First-principles data

We ran MS-B86bl on chalcopyrite ZnSnN2 (I-42d) and found that its volume per atom is 14 Å³ per atom.

When LaPdIn2Si (lanthanum palladium indium silicide) (Imm2) is calculated with r²SCAN, the volume per atom is 22 Å³ per atom.

When LiAgHgSiSe3Te (P1) is calculated with HISS+SOC, the volume per atom is 26 Å³ per atom.

We ran GGA-PBEsol on Hf3Ru2Cu intermetallic (P4/mmm) and found that its volume per atom is 17 Å³ per atom.

When CsBeCl3 (cesium beryllium chloride) (C2/m) is calculated with r²SCAN, the volume per atom is 29 Å³ per atom.

When In4GaSb5 (indium gallium antimonide) (Imm2) is calculated with r²SCAN, the volume per atom is 34 Å³ per atom.

We ran GGA-PBEsol on Ti4NbCo5 intermetallic (P4/mmm) (pressure: 1.5 GPa) and found that its volume per atom is 13 Å³ per atom.

When ZnCdSn3O8 (zinc cadmium tin oxide) (Cm) is calculated with GGA-PBEsol, the volume per atom is 13 Å³ per atom.

We ran HSE06+D3(BJ) on InTeI (P-1) and found that its volume per atom is 36 Å³ per atom. In experiments on InTeI (P21/c), the volume is 38.96 Å³/atom (diffraction).

We ran DFT-LDA on YCo2Ni2Sn intermetallic (Cmmm) and found that its volume per atom is 14 Å³ per atom.

We ran r²SCAN on PdAuNiSn2 intermetallic (P3m1) (biaxial ε_∥ = -0.5%, (10-10) plane) and found that its volume per atom is 18 Å³ per atom.

When Ca5SSe4 (Immm) is calculated with r²SCAN, the volume per atom is 26 Å³ per atom.

We ran HSE03+SOC on LaPt2Ag3 (P6/mmm) and found that its volume per atom is 20 Å³ per atom.

When Sr2Mn2OTe2F2 (I4/mmm) is calculated with SevenNet-l3i5 (machine-learned potential), the volume per atom is 21 Å³ per atom.

When Ga2Te3 (Cc) is calculated with GGA-PBEsol, the volume per atom is 31 Å³ per atom.

When Lu2Cu2S2TeSe (Cm) is calculated with GAM, the volume per atom is 24 Å³ per atom.

When RuGe2 (ruthenium germanide) (I4/mcm) is calculated with GGA-PBEsol, the volume per atom is 15 Å³ per atom.

We ran HSE on B-V2O5 (C2/c) and found that its volume per atom is 10 Å³ per atom. In the lab, V2O5 (Pmmn) shows a volume of 12.65 Å³/atom (diffraction).

When SrMgBiH (strontium magnesium bismuth hydride) (P4/nmm) is calculated with rSCAN, the volume per atom is 24 Å³ per atom.

We ran HSE on Y2LuInO (yttrium lutetium indium oxide) (P4/mmm) (pressure: 15 GPa) and found that its volume per atom is 19 Å³ per atom.

We ran GGA-PBEsol on In2BP3 (I-4m2) and found that its volume per atom is 20 Å³ per atom.

When Cd3Mg3Se5Te (P3m1) is calculated with GGA-PBEsol, the volume per atom is 28 Å³ per atom.

When Cs2AgBiBr6 (cesium silver bismuth bromide) (Fm-3m) is calculated with PET-OMat-S (machine-learned potential), the volume per atom is 38 Å³ per atom.

When TaNbNi4Al6 intermetallic (I4/mmm) is calculated with HISS, the volume per atom is 13 Å³ per atom.